DFT results

crystal & symmetry & system & method & result & measured \\
\hline
W4Se5Te3 & P3m1 & - & rVV10 & elastic constant C33 54.62 GPa; elastic constant C44 15.25 GPa; Poisson's ratio (Hill average) 0.224 & - \\
K2AgRhH6 & P-3m1 & - & WC & elastic constant C33 147.4 GPa; elastic constant C44 4.35 GPa; Poisson's ratio (Hill average) 0.283 & - \\
BaSr2Ca3 & P4/mmm & - & DFT (PBEsol) & elastic constant C33 17.38 GPa; elastic constant C44 13.52 GPa; Drude plasma energy (along c) 1.660 eV; resistivity times mean free path, ρλ (mean over directions) 33.28 10⁻¹⁶ Ω m²; resistivity times mean free path, ρλ (along c) 35.06 10⁻¹⁶ Ω m²; Poisson's ratio (Hill average) 0.323 & - \\
SrScSn & P4/nmm & - & DFT (PBEsol) & elastic constant C33 57.22 GPa; elastic constant C44 20.05 GPa; Drude plasma energy (mean over directions) 2.112 eV; Drude plasma energy (in the basal plane) 2.233 eV; Drude plasma energy (along c) 1.848 eV; resistivity times mean free path, ρλ (mean over directions) 22.38 10⁻¹⁶ Ω m² & - \\
Sn3Si5 & R3m & - & DFT (PBEsol) & elastic constant C33 128.8 GPa; elastic constant C44 26.59 GPa; Poisson's ratio (Hill average) 0.312; Vickers hardness (empirical estimate) 4.006 GPa; longitudinal speed of sound in a polycrystal 4.845 km/s; transverse speed of sound in a polycrystal 2.531 km/s & - \\
magnesite (MgCO3) & - & under an applied pressure of 10 GPa & DFT (r2SCAN) & elastic constant C33 214.8 GPa; elastic constant C44 80.54 GPa; Poisson's ratio (Hill average) 0.273; longitudinal speed of sound in a polycrystal 9.367 km/s; transverse speed of sound in a polycrystal 5.233 km/s; elastic Debye temperature 847.0 K & MgCO3 (R-3c) at ambient pressure: C33 156 GPa (ultrasonic), Debye temperature 746.8 K (single crystal, 298 K, from elastic constants, Hill average from single-crystal elastic constants, ultrasonic pulse); MgCO3 (calcite type, R-3c) at ambient pressure: Poisson's ratio 0.251 (298 K, Hill average of single-crystal stiffnesses, ultrasonic pulse); MgCO3 (magnesite, R-3c) at ambient pressure: C44 54.8 GPa (298 K), longitudinal speed of sound 8.2 km/s, transverse speed of sound 4.75 km/s \\
WRu3Al2 & P4/mmm & - & optB88-vdW & elastic constant C33 346.4 GPa; elastic constant C44 117.9 GPa; Poisson's ratio (Hill average) 0.309; longitudinal speed of sound in a polycrystal 5.859 km/s; transverse speed of sound in a polycrystal 3.079 km/s; elastic Debye temperature 424.9 K & - \\
PdCo2InSb & P3m1 & - & hybrid DFT (HSE06) & elastic constant C33 224.9 GPa; elastic constant C44 54.48 GPa; Poisson's ratio (Hill average) 0.316; longitudinal speed of sound in a polycrystal 4.719 km/s; transverse speed of sound in a polycrystal 2.449 km/s; elastic Debye temperature 323.3 K & - \\
Ti3Fe2Ga & P4/mmm & - & DFT (PBEsol) & elastic constant C33 196.4 GPa; elastic constant C44 85.90 GPa; Poisson's ratio (Hill average) 0.315; longitudinal speed of sound in a polycrystal 6.302 km/s; transverse speed of sound in a polycrystal 3.277 km/s; elastic Debye temperature 460.1 K & - \\
NbMoSe3Te & P3m1 & - & rVV10 & elastic constant C33 55.95 GPa; elastic constant C44 9.84 GPa; Poisson's ratio (Hill average) 0.278 & - \\
Zr6C & P-31m & - & DFT (PBEsol) & elastic constant C33 173.0 GPa; elastic constant C44 42.03 GPa; highest zone-centre vibration of the computed cell 556.7 cm⁻¹; Poisson's ratio (Hill average) 0.305; longitudinal speed of sound in a polycrystal 5.127 km/s; transverse speed of sound in a polycrystal 2.715 km/s & - \\
CsRb2TlCl6 & R3 & - & SG4 & elastic constant C33 13.42 GPa; elastic constant C44 5.73 GPa; Poisson's ratio (Hill average) 0.342; longitudinal speed of sound in a polycrystal 2.415 km/s; transverse speed of sound in a polycrystal 1.183 km/s; elastic Debye temperature 118.2 K & - \\